First-principles data

At the PBEsol level, Ba$_{3}$Ca$_{3}$Bi$_{2}$SbH$_{3}$ (space group No. 155) shows a volume per atom of 27.9 Å³/atom.
At the r2SCAN level, ordered MgS$_{0.5}$Se$_{0.5}$ (space group No. 122) shows a volume per atom of 24.3 Å³/atom.
At the HSE06+D3 level, Mg$_{4}$Cl$_{3}$FAt$_{4}$ (space group No. 121) shows a volume per atom of 27.8 Å³/atom.
According to SevenNet-l3i5 (machine-learned potential), thortveitite-type indium disilicate has a volume per atom of 12.4 Å³/atom. Measurements on it find a volume of 11.89 Å³/atom (300 K, diffraction).